| formula | space group | case | measured | theory | remark | IP [eV] |
|---|---|---|---|---|---|---|
| orthorhombic germanium monosulfide | - | nanosheet, 4L | GeS (orthorhombic layered, Pnma): ionisation energy = 5.74 eV (XPS) | optB86b-vdW | - | 5.04 |
| Li3Sb | Fm-3m | (110) surface, 9.2 Å film | Li3Sb (α, Na3As type, P63/mmc): ionisation energy = 3.9 eV (photoemissive threshold) | HSE06@PBE | - | 4.03 |
| cuprite (cuprous oxide) | - | (111) surface, film thickness 5.0 Å | ionisation energy = 5.78 eV ((111) face, 90 K, 6 eV laser photoemission) | HSE06 | - | 6.09 |
| clinopyroxene magnesium metagermanate(001) surface | C2/c | film thickness 7.6 Å | - | PBEsol | doubtful: the cells may differ in a second way, such as a distortion that only some of them made, so their differences needn't come from the stated change | 6.64 |
| CaInAlO4 | R3m | (11-20) surface, 8.5 Å film | - | PBE | - | 4.87 |
| HfZrO4 | I41/a | (110) surface, 5.4 Å film | - | PBE | - | 5.47 |
| In3GaSb4(010) surface | Cm | film thickness 4.6 Å | - | r2SCAN | - | 5.04 |
| Si9C | Imm2 | (100) surface, 3.7 Å film | - | PBEsol | - | 5.20 |